Simulation summary

crystal & space group & system & functional & remark & result & measured \\
\hline
Lu2Fe2O3Se2 & I4/mmm & - & DFT-r2SCAN & doubtful & volume 15.5 Å³/atom & - \\
C₉H₉ClN₂O₂ & No. 2 & +2.4% (001) biaxial strain, out-of-plane dimension fixed & HSE06+D3(BJ) & doubtful: the cell isn't fully relaxed & mean electron effective mass 3.05 m_e & - \\
orthorhombic CuGeO₃ & - & [001], [100] shear strain component = +3% & optB88-vdW & - & theoretical band gap 0.00 eV & unstrained CuGeO3 (Pmma): optical gap 3.5 eV (roughly, at an unstated temperature, from the absorption edge) \\
Al₃In₅Ba₂ & No. 115 & -1.5% isotropic strain within the (001) plane & DFT-r2SCAN & - & lattice constant a 4.768 Å; lattice constant c 11.86 Å; density 5.729 g/cm³; mean distance to the nearest neighbour 2.971 Å; shortest distance from Al to its first shell of neighbours 2.741 Å; longest distance from Al to its first shell of neighbours 2.784 Å & - \\
Sn₂ZnMgSb₄ & No. 82 & - & DFT-r2SCAN & - & formation energy -0.16 eV/atom & - \\
BaB6 & Pm-3m & - & DFT-PBEsol & - & formation energy -0.44 eV/atom & formation enthalpy -79.6 kcal/mol, or -0.493 eV/atom (298 K) \\
Al₄Co₅Ti₃ & No. 25 & +1.5% isotropic strain within the (010) plane & TASK & doubtful & density of states within about 0.4 eV of the Fermi level 0.507 states/eV per atom; spin polarisation near the Fermi level -8.53 %; largest spin moment on one atom 1.274 μB & - \\
CrS₂ & No. 160 & - & PBEsol+DMFT & - & largest lasting moment of a d shell in the paramagnet 0.000 μB; largest instantaneous moment of a d shell 1.943 μB & - \\